DFT results

r2SCAN+rVV10 run on Ga₃AlSbAs₃ [Pm] finished: volume per atom = 24 Å³/atom
Stillinger-Weber (force field) run on Cd₂HgZnS₄ [P4̄m2] finished: bulk elastic modulus = 69 GPa
DFT (PBEsol) run on BaZrN₂ [P4/nmm], under 8 GPa (remark: doubtful) finished: low-frequency dielectric constant = 29
PET-MAD-S 1.6 (machine-learned potential) run on BaLaPd₂P₂ [P3̄m1] (remark: without LO-TO splitting) finished: highest Γ-point phonon frequency = 225 cm-1
DFT (PBEsol) run on NaLi₂Ag₃C₆ [R32] finished: volume per atom = 18 Å³/atom
DFT (PBEsol) run on Al4NP2Bi [Pmm2] finished: volume per atom = 19 Å³/atom
DFT (PBEsol) run on Ag₄Cu₄Bi₃Sb [P4̄3m] finished: bulk elastic modulus = 86 GPa
r2SCAN+D4 run on LuNaSSe [R-3m] finished: electron band mass = 0.78 m0
PET-OMat-S (machine-learned potential) run on BaPdCuGa [R3m] finished: heat of formation = -0.5 eV/atom
PET-MAD-S 1.6 (machine-learned potential) run on MgSn2S3 [P-3m1] finished: elastic stiffness c44 = 44.79 GPa, Poisson's ratio (Voigt–Reuss–Hill average) = 0.272, aggregate compressional wave velocity V_P = 4.892 km/s, v_t (polycrystal) = 2.736 km/s, θ_D^el = 321.7 K
DFT (r2SCAN) run on KNaTl2Br4 [P2/m] finished: computed smallest valence-to-conduction band gap at the same k-point = 3.475 eV
DFT (PBEsol) run on AgAu5In2 [I4/mmm] finished: density of states within about 0.2 eV of the Fermi energy = 0.308 states/eV per atom
DFT (r2SCAN) run on zirconium monotelluride [P6̄m2], -0.75% uniaxial deformation along [112̄0] finished: lattice parameter a = 3.804 angstrom, c-axis lattice parameter = 3.877 angstrom, density = 7.512 g/cm³, ⟨d_NN⟩ = 2.924 angstrom, smallest first-neighbour distance of zirconium = 2.924 angstrom, first-shell Zr bond distance (max.) = 2.929 angstrom; vs experiment: unstrained ZrTe (P-6m2): a = 3.763, c = 3.862 Å (diffraction)
DFT (r2SCAN) run on Na2YBiO4 [P2/m], at 5 GPa finished: lattice parameter a = 5.723 angstrom, lattice parameter b = 3.407 angstrom, c-axis lattice parameter = 5.943 angstrom, density = 6.222 g/cm³, ⟨d_NN⟩ = 2.332 angstrom, smallest first-neighbour distance of bismuth = 2.368 angstrom
revTPSS run on Ga₃Al₂PSb₄ [R3m] finished: density of states within about 0.2 eV of the Fermi energy = 0.035 states/eV per atom
hybrid DFT (HSE06) run on C15 TaCr₂, (111) biaxial strain, ε_∥ = +2.25%, ε_⊥ = 0 finished: lowest optical phonon frequency at Γ (imaginary shown as negative) = 141.1 cm-1
DFT (PBEsol) run on SrOsIrSe₆ [P312] finished: elastic stiffness c33 = 48.84 GPa, elastic stiffness c44 = 23.34 GPa, Poisson's ratio (Voigt–Reuss–Hill average) = 0.360, aggregate compressional wave velocity V_P = 3.426 km/s, v_t (polycrystal) = 1.600 km/s, θ_D^el = 188.4 K
DFT (PBEsol) run on osmium monoboride [I4₁md] finished: density of states within about 0.2 eV of the Fermi energy = 0.532 states/eV per atom, average electron speed at the Fermi level = 3.916 10⁵ m/s, free-carrier plasma energy averaged over all directions = 5.083 eV, intraband plasma frequency ω_p (E ∥ ab) = 5.221 eV, Drude plasma energy ħω_p along the c axis = 4.796 eV, directionally averaged resistivity–mean free path product = 8.987 10⁻¹⁶ Ω m²
DFT (PBEsol) run on Ga5In3P8 [P3m1] finished: v_t (polycrystal) = 3.067 km/s, θ_D^el = 362.3 K
hybrid DFT (HSE06) run on Ba₂LaRuO₆ [P1̄], (100) biaxial strain, ε = -0.5% (remark: not the ground state) finished: computed bandgap energy = 2.2 eV
hybrid DFT (HSE06) run on KNaBa₂Br₆ [R3], (0001) biaxial strain, ε = -1.5% finished: computed bandgap energy = 5.8 eV
WC run on V₂NbC₂ [C2/c] (remark: doubtful: it includes the strain energy of another functional's geometry) finished: heat of formation = -0.5 eV/atom
hybrid DFT (HSE06) run on ordered Hf₀.₇₅Ti₀.₂₅N [P4/mmm] finished: computed bandgap energy = 0.0 eV
DFT (r2SCAN) run on ordered BeS₀.₅Se₀.₅ [P4̄m2], (100) biaxial strain, ε = +1% finished: volume per atom = 16 Å³/atom